formula & symmetry & case & method & remark & maximum zone-center phonon frequency (no LO-TO splitting) [cm-1] & measured \\
\hline
CuAu-ordered GaInP$_{2}$ & P$\bar{4}$m2 & +0.75% uniaxial strain along [110] & GFN1-xTB (tight binding) & without LO-TO splitting & 334 & unstrained GaInP2 (alloy, F-43m): highest zone-centre phonon 372 cm⁻¹ (infrared transmission) \\
rock-salt TiN & Fm$\bar{3}$m & -1% uniaxial strain along [110] & PBEsol & without LO-TO splitting & 549 & - \\
AlIr$_{3}$ & Pm$\bar{3}$m & on the lattice of Ir3In & PBEsol & without LO-TO splitting & 208 & - \\
zinc-blende CdS & F-43m & -1.5% biaxial strain in the (110) plane & PBEsol & without LO-TO splitting & 242 & CdS (F-43m): highest zone-centre phonon 246 cm⁻¹ (film, 4.1 nm, 100 K, in situ resonant Raman) \\
La2O3 & P-3m1 & -2.4% biaxial strain in the (10-10) plane & PET-MAD-S 1.6 (machine-learned potential) & without LO-TO splitting & 458 & unstrained La2O3 (P-3m1): highest zone-centre phonon 408 cm⁻¹ (single crystal, Raman spectroscopy) \\
Zn2SeTe & P3m1 & at 6 GPa & PW91 & without LO-TO splitting & 246 & - \\
NbWS2Se2 & P3m1 & - & GFN1-xTB (tight binding) & without LO-TO splitting & 408 & - \\
GeSiC$_{2}$ & P3m1 & -1% biaxial strain in the (0001) plane & PBEsol & without LO-TO splitting & 863 & - \\
Al$_{3}$Ag$_{2}$Co & P3m1 & - & EAM (force field) & doubtful: it relaxed to a cell whose proportions differ from the given one's by over 8%; without LO-TO splitting & 300 & - \\
LiSbSeTe & P3m1 & - & PBE & without LO-TO splitting & 253 & - \\
MgI2 & - & sheet, +1.6% uniaxial strain in its plane, at right angles to a shortest lattice vector, other dimensions held & MACE-MPA-0 (machine-learned potential) & without LO-TO splitting & 293 & - \\
TiO2 & R32 & - & PBE & without LO-TO splitting & 916 & TiO2 (rutile, P42/mnm): highest zone-centre phonon 826 cm⁻¹ (B2g, highest Raman-active mode) \\
Li$_{3}$Na$_{3}$P$_{2}$ & Pmmm & - & MACE-MPA-0 (machine-learned potential) & without LO-TO splitting & 410 & - \\
ZnTe & P6$_{4}$22 & +0.75% biaxial strain in the (0001) plane & MACE-MPA-0 (machine-learned potential) & without LO-TO splitting & 177 & unstrained ZnTe (F-43m): highest zone-centre phonon 176.8 cm⁻¹ (inelastic neutron scattering at room temperature) \\
ZrHfSe$_{4}$ & C2/m & +1.5% biaxial strain in the (100) plane & PET-OMat-S+D3(BJ) (machine-learned potential) & without LO-TO splitting & 236 & - \\
WMo & Cmmm & +1.6% uniaxial strain along [001] & AM05 & without LO-TO splitting & 248 & - \\